First-principles data

compound; space group; system; method; remark; result; experimental value
B20 ruthenium monosilicide; -; neutral ruthenium-on-silicon antisite defect (Ru_Si), 32-atom cell, Si-rich; PET-OMat-S (machine-learned potential); -; defect formation energy 3.9 eV; -
Mo2S2SeTe; P3m1; Bi substituting for Se (site 1 of 2), 1 in 6; HSE; doubtful: the moment doesn't fit the electron count, so bands are partly filled on this k-mesh; "calculated occupied-unoccupied gap 0.000 eV; total magnetization of the cell 0.503 μB; highest spin magnetic moment among all atomic sites 0.037 μB"; -
Pd3Mn3SiGe2; P-62m; -; MACE-MPA-0 (machine-learned potential); -; formation energy per atom -0.4 eV per atom; -
ordered Sn0.5Ge0.5S2; P2/m; -; PBE+D3(BJ); -; volume 21 Å³ per atom; -
Ag3Na5Se4; P-43m; -; PET-MAD-S 1.6 (machine-learned potential); -; bulk modulus K 36 GPa; -
ordered Mg0.5Cd0.25Zn0.25O; P3m1; -; r²SCAN; -; CBM effective mass 0.29 m₀; -
RuCoAl4; R-3m; (11-20) surface, 8.1 Å film; GGA-PBEsol; -; DOS near EF (about ±0.2 eV) 0.621 states/eV per atom; -
Ga5InAs6 (010) surface; Cm; 18.6 Å film; GGA-PBE; -; "mean nearest-neighbour (NN) spacing 2.501 angstrom; distance between the top and bottom atomic planes of the slab 17.33 angstrom; separation of the closest pair of atoms 2.463 angstrom"; -
CuY; Pm-3m; -; DFT-LDA; -; "DOS near EF (about ±0.2 eV) 0.586 states/eV per atom; mean magnitude of the group velocity on the Fermi surface 5.806 10⁵ m/s"; -
CaGeSi; R3m; (11-20) surface, 5.9 Å film; GGA-PBE; -; vacuum work function 3.6 eV; -
ordered Ta0.5Nb0.5Al3 (010) surface; C2/m; 7.7 Å film; GGA-PBE; -; "mean nearest-neighbour (NN) spacing 2.707 angstrom; distance between the top and bottom atomic planes of the slab 5.837 angstrom; separation of the closest pair of atoms 2.675 angstrom"; -
Pt3Sc; -; film with its surfaces parallel to the (111) planes, about 9 Å thick, with Zn for the outermost Sc; DFT-LDA; -; DOS near EF (about ±0.2 eV) 0.879 states/eV per atom; -
NiFeB2 (100) surface; Pmn21; 9.2 Å film; GGA-PBEsol; doubtful; DOS near EF (about ±0.2 eV) 0.499 states/eV per atom; -
body-centered cubic gold; -; -; PW91; -; volume 18 Å³ per atom; Au (Fm-3m): volume 16.88 Å³/atom (293 K, diffraction)
ordered Ba0.75Sr0.25S; Pm-3m; neutral strontium-site vacancy (V_Sr), 32-atom cell; HSE; -; "calculated largest gap near EF 3.031 eV; total magnetization of the cell 2 μB; highest spin magnetic moment among all atomic sites 0.104 μB"; -
yttrium niobate; P2/c; -; DFT-LDA; -; harmonic average of the effective mass of holes over crystal directions 1.691 m₀; -
ZrTiSi4; F222; -; DFT-LDA; -; DOS near EF (about ±0.4 eV) 0.374 states/eV per atom; -
ordered Hf0.5Zr0.5Al3 (100) surface; I4mm; 9.9 Å film; GGA-PBEsol; -; vacuum work function 4.3 eV; -
In3Al2P2As3; R3m; (11-20) surface, 6.2 Å film; r²SCAN; -; "mean nearest-neighbour (NN) spacing 2.451 angstrom; distance between the top and bottom atomic planes of the slab 4.888 angstrom; separation of the closest pair of atoms 2.308 angstrom"; -
GST124; R-3m; -; GGA-PBE; doubtful; DOS near EF (about ±0.2 eV) 0.323 states/eV per atom; -
Sc; Fm-3m; -; LDA (VWN); doubtful: the k-mesh, or the interpolation on it, may be too coarse; DOS near EF (about ±0.4 eV) 1.784 states/eV per atom; -
AlInO3; R3c; neutral In vacancy, 40-atom cell, from the pure elements; GGA-PBEsol; -; defect formation energy 8.2 eV; -
Zr4CN3; P4/mmm; neutral N vacancy (site 2 of 2), under +2.4% of biaxial strain in the (001) plane, 32-atom cell; DFT-LDA; -; DOS near EF (about ±0.4 eV) 0.307 states/eV per atom; -
cubic dititanium carbide; -; neutral carbon-site vacancy (V_C), 24-atom cell, C-rich; GGA-PBE; -; defect formation energy 3.0 eV; -
rock-salt lithium chloride; Fm-3m; platinum atom occupying a lithium lattice site (Pt_Li), 1 in 16; GGA-PBEsol; -; substitution energy 5.7 eV; -
calcium fluoride (010) surface; Pmc21; 12.5 Å film; r²SCAN; -; E_vac − E_VBM 8.3 eV; CaF2 (Fm-3m): ionisation energy 11.96 eV (printed as work function, counted from valence band top)
Tl2O; R-3m; sheet, 2 layers; DFT-LDA; -; electron affinity 4.3 eV; -
Ir2Mn2LaAs12; C2/m; -; GGA-PBE; -; magnetic moment per atom 0.1 μB/atom; -
ordered In0.75Al0.25P0.5As0.5; Pmm2; -; HSE06@PBE; -; "calculated largest gap near EF 1.213 eV; calculated occupied-unoccupied gap 1.213 eV"; -
PdPtRb4C4 (11-20) surface; P-3m1; 8.0 Å film; revPBE; -; E_vac − E_VBM 2.0 eV; -
Bi2Te3; R-3m; -; PBE+D3; -; calculated direct band gap 0.246 eV; smallest direct gap 0.18 eV
BiSb3S2Te4; Cm; -; SevenNet-l3i5+D3(BJ) (machine-learned potential); -; bulk modulus K 38 GPa; -